Q: What does GW (G₀W₀@PBEsol) give for MgZnO2 [P-6m2, No. 187] (uniaxially strained by +1.6% along [0001], zero transverse strain)?
A: The calculated minimum direct band gap is 3.704 eV.
In the lab, MgZnO2 (alloy, P63mc) shows a band gap of 4.5 eV (film).

Q: What does SCAN give for quadruple perovskite CaCu3Ru4O12?
A: The DOS near EF (about ±0.4 eV) is 0.748 states/eV per atom, the near-EF spin polarization is 16.75 % and the largest single-site spin moment (m_max) is 0.186 Bohr magnetons.

Task: estimate the GGA-PBE result for TiTaNb2 [Pmmm, No. 47] (in the TiTaW2 lattice).
Answer: DOS near EF (about ±0.2 eV) 1.522 states/eV per atom and Fermi-surface average of vF 4.333 10⁵ m/s

Task: estimate the GGA-PBEsol result for NiAg2Cu4 [I4mm] (-3% biaxial strain in the (001) plane) (remark: doubtful).
Answer: strain along the (001) plane normal 5.814 %

Q: What does GGA-PBEsol give for YSc2InN4 [R-3m] (-3.6% uniaxial strain along [0001], other dimensions held)?
A: The lowest optical phonon frequency at Γ (imaginary shown as negative) is 108.7 cm⁻¹, the average electronic part of the relative permittivity is 10.13 and the zero-frequency electronic refractive index (directional average) is 3.183.

Q: What does GGA-PBE give for FeCo2S4 [C2/m, No. 12]?
A: The average volume per atom is 14.0 Å³ per atom.

Task: estimate the rev-vdW-DF2 result for CdTeMoO6 [P-421m] (-4.5% biaxial strain in the (001) plane, other dimensions held).
Answer: ⟨dNN⟩ 1.874 angstrom, shortest bond length from Mo to its first coordination sphere 1.736 angstrom and longest Mo–X distance (X = first-shell neighbor) 1.837 angstrom

Q: What does DFT-LDA give for SnF2Br2 [Cmmm, No. 65] (biaxially strained by -2.4% in the (010) plane)?
A: The electron band mass is 0.38 m0.

Task: estimate the GGA-PBEsol result for HfZr2SiO8 [Pmm2, No. 25].
Answer: mass density 6.818 g/cc, ⟨dNN⟩ 1.978 angstrom, cell length a 3.457 angstrom, lattice parameter b 3.469 angstrom, lattice constant c 10.50 angstrom and average distance from the Si site to its 4 nearest neighbors 1.904 angstrom

Task: estimate the SevenNet-l3i5 (machine-learned potential) result for PbGe3 [P3m1, No. 156] (remark: without LO-TO splitting).
Answer: highest phonon wavenumber at q = 0 (without LO–TO splitting) 216 cm⁻¹

Task: estimate the GGA-PBEsol result for Ta3WC4 [R-3m, No. 166] (under 5 GPa).
Answer: cell length a 3.109 angstrom, lattice constant c 30.41 angstrom, mass density 15.16 g/cc, ⟨dNN⟩ 2.190 angstrom, shortest bond length from C to its first coordination sphere 2.175 angstrom and longest C–X distance (X = first-shell neighbor) 2.209 angstrom

Task: estimate the SevenNet-0 (machine-learned potential) result for TaAs [I41md, No. 109].
Answer: elastic stiffness coefficient c44 41.05 GPa

Task: estimate the MACE-MPA-0 (machine-learned potential) result for KBBF (KBe2BO3F2) [R32].
Answer: average volume per atom 12.8 Å³ per atom
Experimentally, it has a volume of 11.78 Å³/atom (diffraction).

Task: estimate the MS2 result for TiWCN [R3m, No. 160].
Answer: DOS near EF (about ±0.2 eV) 0.321 states/eV per atom and Fermi-surface average of vF 6.536 10⁵ m/s

Q: What does GGA-PBEsol give for In2PAs [P-4m2, No. 115]?
A: The compression modulus is 60 GPa.

Q: What does EAM (force field) give for Fe4Co3Ni [Pmm2, No. 25] (biaxially strained by -2% in the (010) plane)?
A: The average volume per atom is 11.0 Å³ per atom.